sodalite-type Ca₄Al₆O₁₃, -3% equibiaxial strain in (001) | PET-MAD-S 1.6 (machine-learned potential) | average volume per atom: 14.4 Å3/atom; vs measured: unstrained Ca4Al6O13 (I-43m): volume = 15.12 Å³/atom (diffraction)
NiCrO₄ in Cmcm, +0.8% equibiaxial strain in (001) | LDA | average volume per atom: 10.6 Å3/atom; vs measured: unstrained NiCrO4 (Cmcm): volume = 11.51 Å³/atom (diffraction)
GaSb in Pmmn | PBE | average volume per atom: 24.2 Å3/atom
Cs₂SnI₆ double perovskite | PBEsol | average volume per atom: 42.9 Å3/atom; vs measured: volume = 43.67 Å³/atom (293 K, diffraction)
Sn₃PbGe₄Si₄ in Cm, +1% uniaxial strain parallel to [010] | PET-OMat-S (machine-learned potential) | average volume per atom: 26.9 Å3/atom
ZrNb₂IrSi₄ in Pm | PET-OMat-S (machine-learned potential) | average volume per atom: 15.7 Å3/atom
SnGe in P3m1, +1% equibiaxial strain in (0001) | PET-OMAD-S (machine-learned potential) | average volume per atom: 29.0 Å3/atom
Gd₂Pt₃Ga₁₀ in P4/mbm | PBE+U | average volume per atom: 18.3 Å3/atom